DFT results

CrCl$_{3}$ (C2/m) was studied in HSE06 hybrid DFT, where its magnetic moment equals 0.8 Bohr magnetons per atom. Measurements on CrCl3 (rhombohedral low-temperature phase, R-3) find a saturation moment per atom of 0.75 μB (in a saturating field, 2 K, magnetization).

NiO (Fm-3m) was studied in HSE06 hybrid DFT (remark: in its own antiferromagnetic order), where its magnetic moment equals 0.0 Bohr magnetons per atom.

Within DFT-LDA, Mn$_{3}$Sn (P6$_{3}$/mmc) (remark: in its own antiferromagnetic order) is found to have a magnetic moment of 0.0 Bohr magnetons per atom.

perovskite YTiO3 (Pnma) was studied in vdW-DF2, where its magnetic moment equals 0.2 Bohr magnetons per atom. As measured, YTiO3 (Pnma) has a saturation moment per atom of 0.168 μB (orthorhombic GdFeO3-type perovskite, single crystal, 5 K, SQUID magnetometry).

V$_{5}$Ge$_{3}$ (I4/mcm) was studied in r2SCAN+rVV10 (remark: in its own antiferromagnetic order), where its magnetic moment equals 0.0 Bohr magnetons per atom.

B2 ZrRu (Pm-3m) was studied in revTPSS, where its magnetic moment equals 0.0 Bohr magnetons per atom.

Heusler Co$_{2}$TiAl was studied in revPBE+D3, where its magnetic moment equals 0.2 Bohr magnetons per atom. Measurements on it find a saturation moment per atom of 0.175 μB (L2_1).

cubic CoSe$_{2}$ was studied in B3LYP, where its magnetic moment equals 0.3 Bohr magnetons per atom.